DFT results

Within GGA-PBEsol, Ba3SrSn4O8 (space group P1) is found to have a mass density of 6.062 g/cm³, a mean nearest-neighbour (NN) spacing of 2.222 Å, a unit cell dimension a of 5.191 Å, a unit-cell edge length b of 5.397 Å, a c-axis length of 10.79 Å and a mean interatomic distance between barium and its 6 nearest neighbouring atoms of 2.794 Å.
Experimentally, Ge (Fd-3m) has a volume of 22.64 Å³/atom (298 K, diffraction). Within SCAN, germanium is found to have a V/N of 22.9 A^3/atom.
Within SevenNet-0 (machine-learned potential), the (1 0 0) facet of FeB-type titanium monosilicide (space group Pnma, #62) (9.8 Å thick film) is found to have a surface energy σ of 2.02 J m-2.
A neutral N interstitial defect in tetragonal tungsten disilicide (supercell of 27 atoms, under silicon-rich conditions) was studied in GGA-PBE, where its defect formation enthalpy ΔH_f equals 2.92 eV.
Within GGA-PBE, the (10-10) surface of wurtzite AlAs (space group P63mc) (10.4 Å film) (remark: doubtful: it includes the strain energy of another functional's geometry) is found to have a surface energy σ of 0.63 J m-2.
Sc₄AlInN₆ (space group C2/m, #12) was studied in r2SCAN meta-GGA, where its minimum distance between any two atoms equals 2.077 Å.
A neutral S-site vacancy (site 1 of 4) in TaWS₄ (space group Cm, #8) (36-atom host supercell) was studied in PBE+D3(BJ), where its avg. 1NN radial relaxation around the defect (+ outward, − inward) equals 0.056 Å and its max. displacement of host atoms equals 0.075 Å.
The (1 1 0) facet of HfCoSi (space group F-43m, #216) (4.0 Å thick film) was studied in GGA-PBEsol, where its work function equals 3.55 eV.
The (0001) surface of hcp Hf (space group P63/mmc) (17.7 Å film) was studied in GGA-PBE, where its surface energy σ equals 1.72 J m-2.
Within GGA-PBE, the (1 0 0) facet of SrAgCoAs₂ (space group P4/nmm, #129) (6.5 Å thick film) is found to have a work function of 3.78 eV.
The (1 0 0) facet of ordered Hf₀.₅Ti₀.₅O₂ (space group C2, #5) (9.7 Å thick film) was studied in r²SCAN+rVV10, where its EA equals 4.51 eV.
The (0 1 0) facet of ZrTa₂C₃ (space group Pmmn, #59) (4.6 Å thick film) was studied in MACE-MPA-0 (machine-learned potential), where its surface energy σ equals 2.01 J m-2.
Within GGA-PBE, a substitutional O impurity at the N site (site 2 of 4) in ordered Mo₀.₅W₀.₅N (space group P3m1, #156) (1 in every 16 substituted) is found to have a unit cell dimension a of 2.859 Å, a c-axis length of 11.56 Å, a ⟨d⟩ from the doped site to its 6 NNs of 2.248 Å and a change in cell volume per atom of 0.430 %.
Within r2SCAN meta-GGA, a neutral Li-site vacancy in LiC (space group Immm, #71) (32-atom host supercell) is found to have a calculated widest gap in the density of states around E_F of 3.689 eV and a calculated ε(lowest unoccupied) − ε(highest occupied) of 0.000 eV.
The (11-20) facet of Ga₂AlN₃ (space group P3m1, #156) (9.5 Å thick film) was studied in HSE06@PBE, where its EA equals 3.47 eV.
Within GGA-PBEsol, a substitutional Se impurity at the Cl site in lithium tetrachlorozincate (space group I4₁/amd, #141) (1 in every 16 substituted) is found to have a unit cell dimension a of 7.251 Å, a c-axis length of 10.33 Å, a ⟨d⟩ from the doped site to its 4 NNs of 2.595 Å and a change in cell volume per atom of 1.301 %.
The (10-10) facet of ordered Hf₀.₅Ti₀.₅N (space group P-3m1, #164) (5.3 Å thick film) was studied in GGA-PBE, where its D(E_F) equals 0.254 states/eV per atom.
A neutral Mg-site vacancy in ordered Mg₀.₅Hg₀.₅Se (space group Cm, #8) (biaxial ε_∥ = +2% in (10-10) ({211} in cubic indices), 36 atoms/cell, μ_i from the pure elements) was studied in DFT-LDA, where its defect formation enthalpy ΔH_f equals 4.54 eV.
Within SevenNet-l3i5 (machine-learned potential), CrMnAs₂ (space group Pmc2₁, #26) (remark: without LO-TO splitting) is found to have a highest-frequency Γ mode without LO–TO splitting of 240 cm-1.
Within GGA-PBE, a neutral Zr-site vacancy (6-fold site) in Zr₃Ge₃N₈ (space group R-3m, #166) (28-site supercell, all Δμ = 0 relative to the elemental phases) (remark: doubtful: it includes the strain energy of another functional's geometry) is found to have a defect formation enthalpy ΔH_f of 10.14 eV.
Within GGA-PBEsol, the (0 0 1) facet of lanthanum niobate (space group I4₁/a, #88) (5.7 Å thick film) is found to have a mean nearest-neighbour (NN) spacing of 1.940 Å, a separation of the film's two opposite outermost atomic planes of 4.595 Å and a minimum distance between any two atoms of 1.822 Å.
A neutral Ga antisite on the As site in Ga₂NAs (space group P-4m2, #115) (32-atom host supercell) was studied in GGA-PBE, where its avg. 1NN radial relaxation around the defect (+ outward, − inward) equals 0.075 Å and its max. displacement of host atoms equals 0.287 Å.
Measurements on MnSb (P63/mmc) find a formation enthalpy of -27.2 kJ/mol (hexagonal, 298 K). NiAs-type MnSb (space group P63/mmc) was studied in SevenNet-0 (machine-learned potential), where its formation enthalpy equals -0.03 eV/atom.
A substitutional N impurity at the C site in 3C-silicon carbide (space group F-43m, #216) (1 in every 16 substituted) was studied in GGA-PBEsol (remark: doubtful: it includes the strain energy of another functional's geometry), where its ΔE_sub equals -0.90 eV.